Calculated properties

Crystal & Space group & Case & experimental value & Method & Mean atomic volume [Å³/atom] \\
\hline
orthorhombic Ba3SrZr2O8 & No. 38 & +3% uniaxial strain along [001] & - & rigid-ion Morse (force field) & 17 \\
hexagonal Nb2FeCo3 & No. 194 & - & - & r²SCAN & 13 \\
orthorhombic AgAu2Sn & No. 25 & - & - & PET-OMat-S (machine-learned potential) & 20 \\
orthorhombic TaNbO5 & No. 31 & +3% uniaxial strain along [001] & - & r²SCAN & 14 \\
monoclinic K4AgAuP2 & No. 12 & C2/m order with 33% unlike pairs & - & PET-MAD-S 1.6 (machine-learned potential) & 28 \\
rock-salt GeSe & Fm-3m & +1.5% biaxial strain in the (001) plane & unstrained GeSe (Pnma): volume = 22.57 Å³/atom (diffraction) & AM05 & 22 \\
trigonal BiAsPI & No. 156 & - & - & PBE+D3(BJ) & 26 \\
rhombohedral Fe2CO & No. 166 & spins ferromagnetic & - & DFT-LDA & 8 \\
rhombohedral Cs4BiNbCl12 & No. 166 & - & - & GGA-PBE & 37 \\
monoclinic PdNi7 & No. 10 & - & - & GGA-PBEsol & 11 \\
orthorhombic FePtPdNi & No. 47 & - & - & PET-OMat-S (machine-learned potential) & 14 \\
orthorhombic TiMoCo2Si2 & No. 26 & at 8 GPa & - & GGA-PBEsol & 12 \\